Calculated properties

According to r²SCAN, Y3Fe7Os2 [R-3m] has a magnetization M of 0.0 μ_B/atom.

At the r²SCAN level, Mg2Ti3 [C2/m] (no spin) shows a density of 3.36 g/cm3, a crystal binding energy relative to isolated atoms of 3.45 eV per atom and a DOS at the Fermi level of 0.615 per eV per atom.

According to r²SCAN+U, Mn2FeMoO6 [P1] has a cell volume per atom of 11 Å³ per atom.

According to r²SCAN+rVV10, K2Ag4S3 [C2/m] has a cell volume per atom of 22 Å³ per atom. As measured, it has a volume of 22.82 Å³/atom (diffraction).

At the r²SCAN+rVV10 level, CoBi3(100) surface [P2/c] shows a surface energy γ of 0.3 J/m2.

According to r²SCAN+rVV10, Y2NiSnSe6 [C2] has a magnetization M of 0.0 μ_B/atom.

According to r²SCAN, Y2BiSe(10-12) surface [P63/mmc] has a work function φ of 3.5 eV.

According to r²SCAN, HfZr8Os3B12 [Pmmm] has a ΔEf of -0.9 eV per atom.

At the r²SCAN level, Sr2TiSiO6 [P-1] (no spin) shows a calculated band gap of 1.5 eV.

At the r²SCAN level, Na4WO5 [C2/c] shows a magnetization M of 0.0 μ_B/atom.

At the HSE level, 3C-AlN shows a calculated smallest direct band-gap energy Eg,dir of 5.55 eV. In the lab, AlN (F-43m) shows a smallest direct gap of 5.93 eV (film, spectroscopic ellipsometry).

According to r²SCAN, Rb3AuO [Pnma] has a ΔEf of -0.8 eV per atom.

At the r²SCAN level, NaFeO2 [R3] shows a rigidity modulus of 21 GPa and an E-modulus of 54 GPa.

According to r²SCAN, AlSnF7 [Imma] has a rigidity modulus of 27 GPa and an E-modulus of 66 GPa.

At the r²SCAN level, MnFeGe2 [Pmn21] shows a maximum local magnetic moment of 3.04 Bohr magnetons, a volume magnetization μ0M of 0.97 T, an absolute value of the spin polarization at EF of 40 % and an energy advantage of parallel spin alignment over the best alternative arrangement of 34.2 meV per magnetic atom.

At the r²SCAN level, BiInO3 [Pbam] shows a cell volume per atom of 14 Å³ per atom. Experiment gives BiInO3 (Pna21) a volume of 13.99 Å³/atom (diffraction).

According to r²SCAN, In2Zr3TiS8 [R-3m] has a density of 3.86 g/cm3, a formation energy with respect to competing phases of 29 meV per atom, a crystal binding energy relative to isolated atoms of 5.05 eV per atom and a DOS at the Fermi level of 0.31 per eV per atom.

At the r²SCAN level, HfPdAuAl [P42/mmc] (no spin) shows a density of 12.42 g/cm3, a crystal binding energy relative to isolated atoms of 5.05 eV per atom and a DOS at the Fermi level of 0.447 per eV per atom.

According to r²SCAN+rVV10, MgAl2Se4(101) surface [I-4] (remark: may be polar) has a surface energy γ of 0.7 J/m2.

At the r²SCAN+DMFT at 600 K, paramagnetic level, Ag4Cu5O10 [P-1] shows a γ per formula unit (DMFT) of 19.9 mJ/(mol K²) and a largest equal-time local moment ⟨m_z²⟩^(1/2) from dynamical mean-field theory (DMFT) of 0.85 Bohr magnetons.

At the GGA-PBEsol level, In2B [P-1] shows a magnetization M of 0.0 μ_B/atom.

According to r²SCAN+rVV10, MoS3 [P-1] (remark: the magnetic order is undecided) has a maximum local magnetic moment of 0.57 Bohr magnetons, a volume magnetization μ0M of 0.00 T, an absolute value of the spin polarization at EF of 0.00 % and an energy advantage of parallel spin alignment over the best alternative arrangement of -2 meV per magnetic atom.

At the r²SCAN+U level, CuCd4O5 [C2/c] shows an incompressibility of 148 GPa.

According to r²SCAN, Mn2CuAl3 [P4/mmm] has a rigidity modulus of 75 GPa and an E-modulus of 183 GPa.